Pt5Ga2 (space group C2/m) by PBE → mean atomic volume 15 Å3/atom
Nb6O12I7 (space group C2/m, no. 12) by r²SCAN+rVV10 → mean atomic volume 25 Å3/atom
VNbScB6 (space group P-6m2, no. 187) by r2SCAN → mean atomic volume 9 Å3/atom
Rb2Cu3O4 (space group R-3m) by r2SCAN → mean atomic volume 17 Å3/atom
CrVB3 (space group Cmcm, no. 63) by PBE → mean atomic volume 8 Å3/atom
CaTlF3 (space group R3c, no. 161) by HSE06 → mean atomic volume 18 Å3/atom
Si4As2S11 (space group Amm2, no. 38) by r2SCAN → mean atomic volume 30 Å3/atom
RbAlSb2 (space group Cc) by r²SCAN+rVV10 → mean atomic volume 35 Å3/atom
CrH3 (space group Pm-3n) by PBE → mean atomic volume 5 Å3/atom
AgAl(SO4)2 (space group C2/m) by r2SCAN → mean atomic volume 12 Å3/atom
NH4P (space group P21/c) by r²SCAN+D4 → mean atomic volume 11 Å3/atom
BiLuO3 (space group Ccc2, no. 37) by r²SCAN+rVV10 → mean atomic volume 17 Å3/atom
La2OS (space group R-3m, no. 166) by PBE → mean atomic volume 21 Å3/atom
Re3Ce2Si5 (space group P4/mnc, no. 128) by r2SCAN → mean atomic volume 17 Å3/atom
Ti2Sc4Na3O8 (space group R-3m, no. 166) by r2SCAN → mean atomic volume 12 Å3/atom
Si3B3O9(BO3) (space group P1) by PBE → mean atomic volume 28 Å3/atom
Ni6TaTi (space group Pmm2, no. 25) by r2SCAN → mean atomic volume 12 Å3/atom
SnNi2La2 (space group Immm, no. 71) by r2SCAN → mean atomic volume 22 Å3/atom
InPS4 (space group I-4, no. 82) by r²SCAN0 → mean atomic volume 25 Å3/atom; vs expt.: volume 23.87 Å³/atom (diffraction)
ScLaO3 (space group R3c, no. 161) by r2SCAN → mean atomic volume 13 Å3/atom; vs expt.: ScLaO3 (Pnma): volume 13.31 Å³/atom (diffraction)
Li4Ti3O8 (space group C2) by r2SCAN → mean atomic volume 9 Å3/atom
AgK2As (space group Cmcm, no. 63) by r²SCAN+rVV10 → mean atomic volume 29 Å3/atom; vs expt.: AgK2As (C2221): volume 29.86 Å³/atom (diffraction)
TbHCl2 (space group P6_3/mmc, no. 194) by rev-vdW-DF2 → mean atomic volume 20 Å3/atom
HfOsSi (space group P21/m) by r2SCAN → mean atomic volume 16 Å3/atom